First-principles data

Crystal & Symmetry & Case & lab value & Theory & Result \\
\hline
Y2C & R-3m & (10-17) surface & Y2C (R-3m): work function 2.9 eV (polycrystal, photoelectron spectroscopy) & LDA & work function 2.99 eV \\
LaPdPb & P-62m & - & - & r²SCAN & net magnetization 0.00 μB per atom \\